DFT results

BiRh in P4/nmm, #129 / r2SCAN / volume per atom: 26.4 Å³/atom; vs expt.: BiRh (P63/mmc): volume 20.55 Å³/atom (diffraction)
Ag$_3$F$_2$ in P6$_3$/mmc, #194 / r2SCAN / volume per atom: 14.5 Å³/atom